compound	space group	system	method	volume per atom [Å3/atom]	measured
Ti	Im-3m	at 10 GPa	r2SCAN meta-GGA	15.9	Ti (Im-3m) at ambient pressure: volume = 17.68 Å³/atom (298 K, diffraction)
Sn7Si	No. 156	under biaxial strain of +1.5% in the (0001) plane	SCAN	33.9	-
GaAlN2	R3m	+1.5% uniaxial strain along [11-20]	DFT (PBEsol)	11.0	-
fluorite ThO2	-	-	PBEsol+D3(BJ)-ATM	14.1	volume = 14.57 Å³/atom (diffraction)
Hf5N5O2	No. 12	under biaxial strain of +1.6% in the (001) plane	rSCAN	11.7	-
AlGaAs2	No. 31	-	DFT-LDA	22.3	-
CdS	No. 186	under biaxial strain of +1.5% in the (10-10) plane	Stillinger-Weber (force field)	25.4	unstrained CdS (F-43m): volume = 24.81 Å³/atom (diffraction)
LiAlPI	R3m	-	DFT-LDA	24.4	-
Gd4AgCoO8	Cmmm	-	PBE+U	13.6	-
FeMnCdPb	No. 99	pressurized to 1.5 GPa	MACE-MPA-0 (machine-learned potential)	18.2	-
ZrSiC2	P3m1	-	DFT (PBE)	13.5	-
NiFe	No. 74	-	EAM (force field)	10.4	NiFe (P4/mmm): volume = 11.49 Å³/atom (diffraction)
Ca2ZrPbO6	No. 123	-	DFT-LDA	14.0	-
PbSnOBr2	No. 71	-	DFT (PBEsol)	25.2	-
In2Y3Al3N8	No. 6	-	PET-OMat-S (machine-learned potential)	14.4	-
MoMnP2	P-3m1	-	MACE-MPA-0 (machine-learned potential)	13.2	-